{"compound": "wurtzite AlAs", "space_group": "P63mc", "system": "+2.4% uniaxial strain along [0001]", "method": "DFT-r2SCAN", "atomic volume [Å³/atom]": 23.2, "experiment": "unstrained AlAs (F-43m): volume 22.67 Å³/atom (diffraction)"}
{"compound": "alpha-BeSO4", "system": "under 4.5 GPa", "method": "PBE0@PBE", "calculated energy gap [eV]": 10.15}
{"compound": "Cu2CdSiS2Te2", "space_group": "C2", "system": "+2% uniaxial strain along [001]", "method": "BEEF-vdW", "energy relative to the unstrained structure [meV per atom]": 1.202, "uniaxial stress σ (positive in tension) [GPa]": 0.832}
{"compound": "orthorhombic Bi4TeSO12", "space_group": "C222, no. 21", "method": "DFT-r2SCAN", "largest normal-mode wavenumber at the simulation cell's Brillouin-zone center [cm-1]": 1050}
{"compound": "RbNaCdF6", "space_group": "P312", "system": "+3% shear strain between [11-20] and [0001]", "method": "DFT-PBEsol", "remark": "without LO-TO splitting", "maximum zone-center phonon frequency (no LO-TO splitting) [cm-1]": 447}
{"compound": "GeSiC2", "space_group": "P-4m2", "system": "+3% biaxial strain in the (001) plane", "method": "GFN1-xTB (tight binding)", "calculated energy gap [eV]": 2.40}
{"compound": "NaO3", "space_group": "P21", "system": "at 20 GPa", "method": "mBEEF", "remark": "doubtful: the cell's symmetry or starting geometry may have kept it from a lower structure", "electronic density of states near the Fermi level (within about 0.2 eV) [states/eV per atom]": 0.525}
{"compound": "SrGeP2O8", "space_group": "C2/m", "system": "-0.5% uniaxial strain along [010]", "method": "DFT-r2SCAN", "longest Ge bond length in the first coordination shell [angstrom]": 1.889, "avg. transverse strain ε_T [%]": 0.189}